Ni2SiO4 (Fd-3m, #227); BEEF-vdW; bulk modulus B: 188 GPa [observed: bulk modulus 233 GPa (single crystal, single-crystal X-ray compression)]
double perovskite Ba2CoWO6; HSE06+D3; unit cell dimension a: 8.030 Å [observed: a = 8.106 Å (cubic double perovskite, rock-salt ordered, 300 K, neutron powder diffraction)]
LuCoC2 (Amm2, #38); r2SCAN+rVV10; heat of formation: -0.40 eV atom⁻¹
LaRu4P12 (Im-3); BLYP; unit cell dimension a: 8.266 Å [observed: a = 8.056 Å]